{"formula": "MgSi4C4O", "sg": "P-3m1", "xc": "r2SCAN+rVV10", "bulk modulus B [GPa]": 207}
{"formula": "trigonal Na5TlC12(BH4)2", "sg": "P-3m1", "xc": "r2SCAN+rVV10", "bulk modulus B [GPa]": 69}
{"formula": "Rb3BiSe3", "sg": "P213", "xc": "r2SCAN+rVV10", "bulk modulus B [GPa]": 14}
{"formula": "monoclinic Mn9Al", "sg": "P21", "xc": "r2SCAN", "bulk modulus B [GPa]": 73}
{"formula": "monoclinic Ga2Te3", "sg": "Cc", "xc": "r2SCAN+rVV10", "bulk modulus B [GPa]": 31}
{"formula": "monoclinic Cu2CdGeSe2S2", "sg": "C2", "xc": "r2SCAN+rVV10", "bulk modulus B [GPa]": 74}
{"formula": "tetragonal BaIrAs3", "sg": "I4mm", "xc": "r2SCAN", "bulk modulus B [GPa]": 94}
{"formula": "orthorhombic Rb3Li2CuMg2ZnTeS5", "sg": "Imm2", "xc": "r2SCAN+rVV10", "bulk modulus B [GPa]": 32}
{"formula": "hexagonal Zr3Os3GeP2", "sg": "P-62m", "xc": "r2SCAN", "bulk modulus B [GPa]": 235}
{"formula": "Hf3Pd6In", "sg": "P4/mmm", "xc": "r2SCAN", "bulk modulus B [GPa]": 160}
{"formula": "monoclinic Ca2Ru2Al2B", "sg": "C2/m", "xc": "r2SCAN", "bulk modulus B [GPa]": 73}
{"formula": "hexagonal Tl2Ta3HS6", "sg": "P63/mcm", "xc": "r2SCAN", "bulk modulus B [GPa]": 55}
{"formula": "tetragonal NaAgAl2Se4", "sg": "I-4", "xc": "r2SCAN+rVV10", "bulk modulus B [GPa]": 47}
{"formula": "hexagonal Sc6InGa", "sg": "P-6m2", "xc": "r2SCAN", "bulk modulus B [GPa]": 69}
{"formula": "orthorhombic BaSrSiO4", "sg": "P212121", "xc": "PBEsol", "bulk modulus B [GPa]": 86}
{"formula": "chalcopyrite ZnSnN2", "xc": "r2SCAN", "bulk modulus B [GPa]": 152}
{"formula": "monoclinic NaSr5GdMg5O12", "sg": "P21/m", "xc": "r2SCAN", "bulk modulus B [GPa]": 109}
{"formula": "tetragonal Be2SiO4", "sg": "I-42d", "xc": "r2SCAN", "bulk modulus B [GPa]": 205, "experiment": "Be2SiO4 (phenakite, R-3): bulk modulus 201 GPa (single crystal, isothermal, single-crystal XRD compression)"}
{"formula": "tetragonal Sc5Ge4", "sg": "P41212", "xc": "r2SCAN", "bulk modulus B [GPa]": 89}
{"formula": "triclinic ZnIn6Al2SnN10", "sg": "P1", "xc": "r2SCAN", "bulk modulus B [GPa]": 154}
{"formula": "orthorhombic PoO(TeO3)", "sg": "Ima2", "xc": "r2SCAN+rVV10", "bulk modulus B [GPa]": 47}
{"formula": "CsTi7Bi3", "sg": "P-3m1", "xc": "r2SCAN+rVV10", "bulk modulus B [GPa]": 46}
{"formula": "tetragonal TiTa4C5", "sg": "I4/m", "xc": "r2SCAN", "bulk modulus B [GPa]": 326}
{"formula": "trigonal Li2MgO2", "sg": "P-3m1", "xc": "r2SCAN", "bulk modulus B [GPa]": 117}
{"formula": "trigonal Li2SnO3", "sg": "P3112", "xc": "r2SCAN", "bulk modulus B [GPa]": 125}
{"formula": "tetragonal Na3Ga3SiSe8", "sg": "P422", "xc": "r2SCAN+rVV10", "bulk modulus B [GPa]": 26}
{"formula": "hexagonal BaPtZn", "sg": "P63/mmc", "xc": "r2SCAN", "bulk modulus B [GPa]": 58}
{"formula": "orthorhombic Ni2Ir", "sg": "Immm", "xc": "r2SCAN", "bulk modulus B [GPa]": 251}
{"formula": "triclinic Zn2Ge3Ta2O13", "sg": "P-1", "xc": "r2SCAN", "bulk modulus B [GPa]": 190}
{"formula": "SnTaS2", "sg": "P63/mmc", "xc": "r2SCAN+rVV10", "bulk modulus B [GPa]": 84}
{"formula": "CaRhTeO6", "sg": "P312", "xc": "r2SCAN", "bulk modulus B [GPa]": 112}
{"formula": "In2O3", "sg": "R-3m", "xc": "r2SCAN+rVV10", "bulk modulus B [GPa]": 79, "experiment": "In2O3 (Ia-3): bulk modulus 184 GPa (powder, synchrotron XRD in diamond anvil cell at room temperature)"}